rhombohedral chromium silicon telluride (#148) by PBE+D3(BJ) -> max. atomic spin moment m_s 2.815 μ_B [experiment: ordered moment 2.8 μB (rhombohedral van der Waals layered, single crystal, for Cr, 2 K, isothermal magnetization)]